DFT results

compound & symmetry & system & theory & remark & result & lab value \\
\hline
La4AgGaO8 & C2/m & - & SevenNet-0+D3(BJ) (machine-learned potential) & - & enthalpy of formation -2.8 eV per atom & - \\
CeMg & Pm-3m & +2.4% uniaxial strain along [001] & PW91 & - & average band velocity magnitude at E$_F$ 0.805 10⁵ m/s; energy relative to the unstrained structure 1.070 meV atom⁻¹; σ (uniaxial, tension positive) 0.465 GPa & - \\
defect chalcopyrite CdAl$_2$S$_4$ & I$\bar{4}$ & - & PET-OMAD-S+D3(BJ) (machine-learned potential) & - & enthalpy of formation -1.0 eV per atom & - \\
tetragonal Mo$_2$N & - & +3% equibiaxial strain in (001) & PET-OMAD-S (machine-learned potential) & - & average volume per atom 12 Å3/atom & unstrained Mo2N (I41/amd): volume 11.76 Å³/atom (diffraction) \\
NiFBr & R3m & - & rev-vdW-DF2 & - & density 5.153 g cm⁻³; mean nearest-neighbor separation 2.261 Å; unit cell dimension a 3.408 Å; c-axis lattice parameter 15.15 Å; mean distance between the fluorine site and the 3 closest atoms 2.169 Å & - \\
SnHf$_5$N$_8$ & F$\bar{4}$3m & - & PET-OMat-S (machine-learned potential) & - & Hill shear modulus 85.58 GPa; Hill Young's modulus E$_H$ 224.4 GPa; stiffness matrix element C11 276.6 GPa; stiffness matrix element C12 158.9 GPa; stiffness matrix element C44 110.0 GPa; ν$_H$ 0.311 & - \\
Pb5STe4 & I4/mmm & - & PET-MAD-S 1.6 (machine-learned potential) & - & average volume per atom 34 Å3/atom & - \\
cubic Laves phase NbCo$_2$ & - & +2% equibiaxial strain in (001) & GGA-PBEsol & - & average volume per atom 12 Å3/atom & unstrained NbCo2 (Fd-3m): volume 12.95 Å³/atom (diffraction) \\
Cd3B2Ge3C2 & P-6m2 & at 1.5 GPa & GGA-PBEsol & - & average volume per atom 15 Å3/atom & - \\
ordered W$_{0.75}$Mo$_{0.25}$ & P2/m & uniaxially strained by +0.75% along [100] & TPSS & - & density of states within about 0.2 eV of the Fermi energy 0.478 states/eV per atom & - \\
SnSi$_2$Ge$_3$ & I$\bar{4}$m2 & -0.75% equibiaxial strain in (001) & GGA-PBE & without LO-TO splitting & highest optical phonon frequency at Γ 381 cm^-1 & - \\
ordered Ga$_{0.5}$Al$_{0.5}$As$_{0.875}$Sb$_{0.125}$ & Pm & uniaxially strained by -2% along [001] & GFN1-xTB (tight binding) & - & average volume per atom 23 Å3/atom & - \\
NiFe & P4mm & - & EAM (force field) & - & average volume per atom 11 Å3/atom & NiFe (P4/mmm): volume 11.49 Å³/atom (diffraction) \\
cubic SrSi$_2$ & - & +2.25% equibiaxial strain in (001) & GGA-PBE & - & average volume per atom 24 Å3/atom & unstrained SrSi2 (P4332): volume 23.26 Å³/atom (diffraction) \\
SnSrZr2O6 & Amm2 & - & MACE-MPA-0 (machine-learned potential) & - & lowest zone-center optical phonon frequency (negative if imaginary) -97.95 cm^-1 & - \\
GaSc$_3$O$_6$ & R3 & -2% equibiaxial strain in (0001) & r²SCAN & - & strain component in the direction normal to (0001) 1.879 % & - \\